First-principles data

Calculations on Co2CuAg in P-6m2 with MACE-MPA-0 (machine-learned potential) yield a Hill shear modulus of 53.16 GPa, an isotropic Young's modulus in the Voigt–Reuss–Hill (VRH) scheme of 142.4 GPa, an elastic modulus C11 of 258.1 GPa, an elastic modulus C12 of 155.5 GPa, an elastic modulus C13 of 73.72 GPa and an elastic modulus C33 of 229.0 GPa.

Calculations on Bi2 O8 Sb1 Ta1 in No. 71 with MACE-MPA-0 (machine-learned potential) yield a Hill shear modulus of 59.82 GPa, an isotropic Young's modulus in the Voigt–Reuss–Hill (VRH) scheme of 158.3 GPa, a highest Γ-point phonon frequency of the simulation cell of 719.9 cm⁻¹, an isotropic Poisson ratio (VRH) of 0.323, a longitudinal acoustic velocity (polycrystalline average) of 5.349 km/s and a polycrystalline transverse sound velocity of 2.734 km/s.

Experiment gives CsNiCl3 (P63/mmc) a C11 of 37.7 GPa (295 K, Brillouin scattering), a C13 of 10 GPa (295 K, ultrasonic phase comparison) and a C33 of 62.5 GPa (295 K, ultrasonic phase comparison). With r2SCAN+rVV10, we obtain for caesium nickel chloride in No. 194 a Hill shear modulus of 12.43 GPa, an isotropic Young's modulus in the Voigt–Reuss–Hill (VRH) scheme of 31.61 GPa, an elastic modulus C11 of 39.57 GPa, an elastic modulus C12 of 13.86 GPa, an elastic modulus C13 of 9.27 GPa and an elastic modulus C33 of 66.93 GPa.

With PBE+D3(BJ), we obtain for Bi1 F2 N2 Sb1 in No. 15 a Hill shear modulus of 37.40 GPa, an isotropic Young's modulus in the Voigt–Reuss–Hill (VRH) scheme of 94.51 GPa and an isotropic Poisson ratio (VRH) of 0.263.

With MACE-MPA-0 (machine-learned potential), we obtain for ordered Ga₀.₆Al₀.₄As₀.₄Sb₀.₆ in No. 8 a Hill shear modulus of 27.45 GPa and an isotropic Young's modulus in the Voigt–Reuss–Hill (VRH) scheme of 70.28 GPa.

With Stillinger-Weber (force field), we obtain for S2 Se1 Te3 Zn6 in No. 115 a Hill shear modulus of 33.17 GPa, an isotropic Young's modulus in the Voigt–Reuss–Hill (VRH) scheme of 87.97 GPa, an elastic modulus C11 of 147.7 GPa, an elastic modulus C12 of 55.02 GPa, an elastic modulus C13 of 64.37 GPa and an elastic modulus C33 of 103.8 GPa.

Calculations on Pt4SiGe3 in Pm with MACE-MPA-0 (machine-learned potential) yield a Hill shear modulus of 48.23 GPa, an isotropic Young's modulus in the Voigt–Reuss–Hill (VRH) scheme of 131.1 GPa, a highest Γ-point phonon frequency of the simulation cell of 338.3 cm⁻¹ and a mixing enthalpy with respect to Pnma PtSi and Pnma PtGe of 4.562 meV/atom.

With MACE-MPA-0 (machine-learned potential), we obtain for Fe2PtPd in Pmmm a Hill shear modulus of 80.54 GPa, an isotropic Young's modulus in the Voigt–Reuss–Hill (VRH) scheme of 211.3 GPa, an isotropic Poisson ratio (VRH) of 0.312, a longitudinal acoustic velocity (polycrystalline average) of 4.915 km/s, a polycrystalline transverse sound velocity of 2.571 km/s and a Debye temperature (elastic) of 354.6 K.

With MACE-MPA-0 (machine-learned potential), we obtain for Fe2GeSi in P21 a Hill shear modulus of 103.4 GPa, an isotropic Young's modulus in the Voigt–Reuss–Hill (VRH) scheme of 253.8 GPa, an isotropic Poisson ratio (VRH) of 0.227, a longitudinal acoustic velocity (polycrystalline average) of 6.240 km/s, a polycrystalline transverse sound velocity of 3.708 km/s and a Debye temperature (elastic) of 538.1 K.

With PET-OMAD-S (machine-learned potential), we obtain for ordered W₀.₃₇₅Mo₀.₆₂₅ in No. 47 a Hill shear modulus of 103.2 GPa, an isotropic Young's modulus in the Voigt–Reuss–Hill (VRH) scheme of 275.1 GPa and an isotropic Poisson ratio (VRH) of 0.332.

With PET-MAD-S 1.6+D3(BJ) (machine-learned potential), we obtain for ordered HfSe₀.₅S₁.₅ in No. 8 a Hill shear modulus of 23.72 GPa, an isotropic Young's modulus in the Voigt–Reuss–Hill (VRH) scheme of 58.26 GPa, a highest Γ-point phonon frequency of the simulation cell of 319.5 cm⁻¹ and a mixing enthalpy with respect to P3̄m1 HfS₂ and P3̄m1 HfSe₂ of 3.297 meV/atom.

With PET-MAD-S 1.6+D3(BJ) (machine-learned potential), we obtain for As1 Na3 Se4 in No. 114 a Hill shear modulus of 9.92 GPa, an isotropic Young's modulus in the Voigt–Reuss–Hill (VRH) scheme of 25.90 GPa, an elastic modulus C11 of 44.17 GPa, an elastic modulus C12 of 14.71 GPa, an elastic modulus C13 of 14.20 GPa and an elastic modulus C33 of 29.51 GPa.

Calculations on Al3 Cu2 Ni1 in No. 164 with PET-OMat-S (machine-learned potential) yield a Hill shear modulus of 44.64 GPa, an isotropic Young's modulus in the Voigt–Reuss–Hill (VRH) scheme of 120.5 GPa, an elastic modulus C11 of 226.8 GPa, an elastic modulus C12 of 101.1 GPa, an elastic modulus C13 of 72.36 GPa and an elastic modulus C33 of 253.4 GPa.

Calculations on luzonite AlGa3As4 in P-43m with GFN1-xTB (tight binding) yield a Hill shear modulus of 25.04 GPa, an isotropic Young's modulus in the Voigt–Reuss–Hill (VRH) scheme of 65.47 GPa, a mixing enthalpy with respect to F4̄3m GaAs and F4̄3m AlAs of -22.59 meV/atom, an isotropic Poisson ratio (VRH) of 0.307, a Vickers hardness (empirical model) of 3.781 GPa and a longitudinal acoustic velocity (polycrystalline average) of 4.347 km/s.

Calculations on In2 Na3 S6 Y1 in No. 12 with PBEsol yield a Hill shear modulus of 29.36 GPa, an isotropic Young's modulus in the Voigt–Reuss–Hill (VRH) scheme of 73.63 GPa, a highest Γ-point phonon frequency of the simulation cell of 284.8 cm⁻¹, a mixing enthalpy with respect to R3̄m NaInS₂ and R3̄m NaYS₂ of 23.64 meV/atom, an isotropic Poisson ratio (VRH) of 0.254 and a longitudinal acoustic velocity (polycrystalline average) of 4.855 km/s.

Calculations on MnCoPdNi in Pmm2 with MACE-MPA-0 (machine-learned potential) yield a Hill shear modulus of 74.31 GPa, an isotropic Young's modulus in the Voigt–Reuss–Hill (VRH) scheme of 193.5 GPa, an isotropic Poisson ratio (VRH) of 0.302, a longitudinal acoustic velocity (polycrystalline average) of 5.403 km/s, a polycrystalline transverse sound velocity of 2.878 km/s and a Debye temperature (elastic) of 408.1 K.